{"formula": "N3H12Zn5In2F15", "sg": "C2, monoclinic", "xc": "r2SCAN", "cell volume per atom [A^3/atom]": 9.4}
{"formula": "La6N5F", "sg": "C2/m, monoclinic", "xc": "r2SCAN", "cell volume per atom [A^3/atom]": 18.4}
{"formula": "Al6Ru2Ni3", "sg": "Immm, orthorhombic", "xc": "r2SCAN", "cell volume per atom [A^3/atom]": 13.1}
{"formula": "SnBe2SiN4", "sg": "Pc, monoclinic", "xc": "r2SCAN", "cell volume per atom [A^3/atom]": 9.6}
{"formula": "NbScN2", "sg": "P63/mmc, hexagonal", "xc": "r2SCAN", "cell volume per atom [A^3/atom]": 10.8}
{"formula": "N8O16IF48P7", "sg": "Pm, monoclinic", "case": "spin-paired calculation", "xc": "HSE06+D3", "cell volume per atom [A^3/atom]": 12.7}
{"formula": "Zr9In3N10", "sg": "P-3m1, trigonal", "xc": "r2SCAN", "cell volume per atom [A^3/atom]": 14.0}
{"formula": "PtHf2N", "sg": "Cmcm, orthorhombic", "xc": "r2SCAN", "cell volume per atom [A^3/atom]": 14.9}
{"formula": "SrCo7Si3", "sg": "P4/nmm", "xc": "r2SCAN", "cell volume per atom [A^3/atom]": 14.0}
{"formula": "ScIn3P4", "sg": "P63mc", "xc": "r2SCAN+rVV10", "cell volume per atom [A^3/atom]": 25.7}
{"formula": "ZnBeSi2P4", "sg": "Pc, monoclinic", "xc": "HSE06", "cell volume per atom [A^3/atom]": 17.8}
{"formula": "alpha-GeTe", "sg": "R3m", "xc": "r2SCAN+rVV10", "cell volume per atom [A^3/atom]": 27.2, "expt.": "GeTe (Fm-3m): volume 27.27 Å³/atom (diffraction)"}
{"formula": "Ga2ZnPt3", "sg": "P4/mmm, tetragonal", "xc": "r2SCAN", "cell volume per atom [A^3/atom]": 14.6}
{"formula": "Gd2YO3ClF2", "sg": "P-3m1", "xc": "r2SCAN+rVV10", "cell volume per atom [A^3/atom]": 15.6}
{"formula": "Sc5La2Ba3O13", "sg": "P4/mmm, tetragonal", "xc": "r2SCAN", "cell volume per atom [A^3/atom]": 14.8}
{"formula": "Sn12Au11ReMg6Sc6", "sg": "Pm, monoclinic", "xc": "r2SCAN", "cell volume per atom [A^3/atom]": 22.5}
{"formula": "Co2WGa", "sg": "Fm-3m", "xc": "r2SCAN", "cell volume per atom [A^3/atom]": 12.6}
{"formula": "TaBa3F11", "sg": "Fmmm, orthorhombic", "xc": "r2SCAN+rVV10", "cell volume per atom [A^3/atom]": 16.1}
{"formula": "BaAc5Sb2TeS3", "sg": "P4/mmm", "case": "no spin", "xc": "r2SCAN+rVV10", "cell volume per atom [A^3/atom]": 34.0}
{"formula": "Be2ZnCdTe4", "sg": "I-4, tetragonal", "xc": "r2SCAN+rVV10", "cell volume per atom [A^3/atom]": 26.4}
{"formula": "WSeS", "sg": "P31c", "xc": "optB86b-vdW", "cell volume per atom [A^3/atom]": 20.1}
{"formula": "Bi10As14O35", "sg": "P1, triclinic", "xc": "r2SCAN", "cell volume per atom [A^3/atom]": 16.1}
{"formula": "Ti2LiN3", "sg": "Immm, orthorhombic", "xc": "PBEsol", "cell volume per atom [A^3/atom]": 9.1}
{"formula": "CdSnTe2", "sg": "R-3m", "xc": "r2SCAN", "cell volume per atom [A^3/atom]": 30.2}
{"formula": "Sc2Te3 (scandium(III) telluride)", "sg": "R-3m, rhombohedral", "xc": "r2SCAN", "cell volume per atom [A^3/atom]": 31.1, "expt.": "Sc2Te3 (Fddd): volume 29.41 Å³/atom (298 K, diffraction)"}
{"formula": "CaMg7WO32S7", "sg": "P1, triclinic", "xc": "r2SCAN0", "cell volume per atom [A^3/atom]": 11.5}
{"formula": "HfNb9C2P7SBr", "sg": "R3m", "xc": "r2SCAN+D4", "cell volume per atom [A^3/atom]": 15.8}
{"formula": "Na3VSe4", "sg": "I-42d", "xc": "r2SCAN+rVV10", "cell volume per atom [A^3/atom]": 24.7}
{"formula": "CoAlSi", "sg": "Pnma", "xc": "r2SCAN", "cell volume per atom [A^3/atom]": 13.6}
{"formula": "MoB4 (molybdenum tetraboride)", "sg": "P63/mmc, hexagonal", "xc": "r2SCAN", "cell volume per atom [A^3/atom]": 8.2}
{"formula": "AlSi12C12NH", "sg": "P-3m1, trigonal", "xc": "r2SCAN", "cell volume per atom [A^3/atom]": 10.4}
{"formula": "MgPbTeO6", "sg": "P-31c, trigonal", "xc": "r2SCAN+rVV10", "cell volume per atom [A^3/atom]": 12.0}